Simulation summary

[PBE0] Tl6SeI4 [P4/mnc], on the r2SCAN+rVV10 structure: calculated minimum vertical gap between the valence and conduction bands = 2.51 eV; vs experiment: band gap 1.86 eV (tetragonal, direct)
[vdW-DF-cx] Br1 Cu1 Se3 [Pmna]: calculated minimum vertical gap between the valence and conduction bands = 0.80 eV
[evGW0] Bi1 Ge1 Rb1 S4 [P2₁/c], cell and ions relaxed in r2SCAN+rVV10: calculated minimum vertical gap between the valence and conduction bands = 3.23 eV
[QSGW with the vertex] As1 I3 [R3̄], cell and ions relaxed in r2SCAN+rVV10: calculated minimum vertical gap between the valence and conduction bands = 3.24 eV
[PBE0] pyrite-type MnS₂: calculated minimum vertical gap between the valence and conduction bands = 3.24 eV
[G0W0 from PBE] K3SmAs2S8 [C2/c], on the r2SCAN+rVV10 structure (remark: 4f levels left out): calculated minimum vertical gap between the valence and conduction bands = 3.43 eV; vs experiment: band gap 2.2 eV (UV/vis/NIR spectroscopy)
[PBE0] Eu1 Ge1 Li2 S4 [I4̄2m], geometry: r2SCAN: calculated minimum vertical gap between the valence and conduction bands = 2.92 eV
[CAM-B3LYP] BaV2O6·H2O [P212121], on the r2SCAN structure: calculated minimum vertical gap between the valence and conduction bands = 7.96 eV
[HSE06+D3] Se3 Zr1 [P2₁/m]: calculated minimum vertical gap between the valence and conduction bands = 1.08 eV
[G0W0 from r2SCAN] cubic CsPbCl3 [Pm-3m], on the r2SCAN+rVV10 structure: calculated minimum vertical gap between the valence and conduction bands = 3.79 eV
[HSE] Fe1 Ga3 [P4₂/mnm]: calculated minimum vertical gap between the valence and conduction bands = 1.53 eV
[HSE06+D3] Cs1 Dy1 Te3 Zn1 [Cmcm] (remark: 4f levels left out): calculated minimum vertical gap between the valence and conduction bands = 2.01 eV; vs experiment: band gap 2.12 eV (approximate value)